Crystal  Symmetry  Case  Method  Remark  Result  experiment
B₄PNSb₂  R3m  -  PBEsol  without LO-TO splitting  highest zone-center phonon 970 cm⁻¹  -
Ba₂OBrI  C2/m  -  PBEsol  doubtful  electron effective mass 0.87 electron masses  -
SnGe₈Pb₃  Pmm2  P = 1 GPa  PBEsol  -  volume 27.5 Å³ per atom  -
Na2S3  Fdd2  -  PET-OMat-S (machine-learned potential)  without LO-TO splitting  highest zone-center phonon 460 cm⁻¹  -
IrNi  Pm3̄m  cell parameters taken from IrAl  HSE12  -  computed band gap 0.00 eV  -
NbNi₂Si₂  P4/mbm  -  r2SCAN  -  density of states within about 0.2 eV of the Fermi level 0.597 states/eV per atom  -
YGa₄BN₆  P3m1  -  LDA  -  electron effective mass 0.23 electron masses  -
TaNb3AsSb3  Pmm2  -  PBEsol  -  formation energy -0.28 eV per atom  -
BaSr₂Y₄O₉  R3  -  rSCAN  doubtful: it includes the strain energy of another functional's geometry  formation energy -3.54 eV per atom  -
KYS2  R-3m  -1% biaxial strain in the (11-20) plane  r2SCAN  -  lattice constant c 21.73 Å; density 3.127 g/cm³; mean distance to the nearest neighbour 2.847 Å; shortest distance from K to its first shell of neighbours 3.147 Å; longest distance from K to its first shell of neighbours 3.172 Å; strain normal to the (11-20) plane 0.538 %  unstrained KYS2 (NaFeO2 type, R-3m): a = 4.022, c = 21.856 Å
BaRuPb₂O₆  R3̄  -  revTPSS  doubtful: it includes the strain energy of another functional's geometry  formation energy -1.32 eV per atom  -
MgZnGeO₄  Cmc2₁  -  PBEsol  -  hole mass (harmonic mean over directions) 1.525 m_e; highest zone-centre vibration of the computed cell 691.0 cm⁻¹  -
CsMg₄PAs₂  P4/mmm  biaxially strained by +2% in the (100) plane  r2SCAN  -  lattice constant c 10.94 Å; density 3.127 g/cm³; mean distance to the nearest neighbour 2.796 Å; shortest distance from P to its first shell of neighbours 2.752 Å; longest distance from P to its first shell of neighbours 2.783 Å; strain normal to the (100) plane -0.525 %  -
InS  Pnnm  -0.8% biaxial strain in the (001) plane  PBEsol  doubtful: it relaxed to a cell whose proportions differ from the given one's by over 8%  computed smallest direct gap 1.370 eV  unstrained InS (orthorhombic, Pnnm): smallest direct gap = 2.58 eV (single crystal, 10 K, optical absorption)
Ca₂Au  I4/mmm  -  PBEsol  -  formation energy -0.55 eV per atom  -
Fr₆H₂BrCl₃  Cm  biaxially strained by +3% in the (100) plane  PBEsol  without LO-TO splitting  highest zone-center phonon 512 cm⁻¹  -
La₂ScInN  P4/mmm  -  HSE06  doubtful: the cell and its end members may not have kept one structure  energy of mixing from Sc3InN and La3InN in the Pm-3m structure 86.61 meV/atom  -
Cr2Ga  I4/mmm  -  HSE06  -  density of states within about 0.2 eV of the Fermi level 0.442 states/eV per atom; mean Fermi velocity 5.027 10⁵ m/s; shear modulus (Hill average) 129.5 GPa; Young's modulus (Hill average) 323.1 GPa; elastic constant C11 403.9 GPa; elastic constant C12 127.6 GPa  -
SnSi₃Ge₂N₈  Pm  -  r2SCAN+D3(BJ)-ATM  doubtful: it includes the strain energy of another functional's geometry  formation energy -0.61 eV per atom  -
BiSbSTe₂  C2/m  -  BEEF-vdW  -  formation energy -0.21 eV per atom  -
TiO  P6̄2m  biaxially strained by -2.4% in the (101̄0) plane  r2SCAN  -  lowest optical phonon at the zone centre (negative if imaginary) 261.5 cm⁻¹  -
FrInSe2  R-3m  -  HISS  -  bulk modulus 42 GPa  -
AgTlGeH₆  P312  -  r2SCAN  -  density of states within about 0.2 eV of the Fermi level 0.069 states/eV per atom  -
FeSi-type RuSi  P2₁3  -3% equibiaxial strain in (111), other strain components zero  r2SCAN  -  lowest optical phonon at the zone centre (negative if imaginary) 176.5 cm⁻¹  -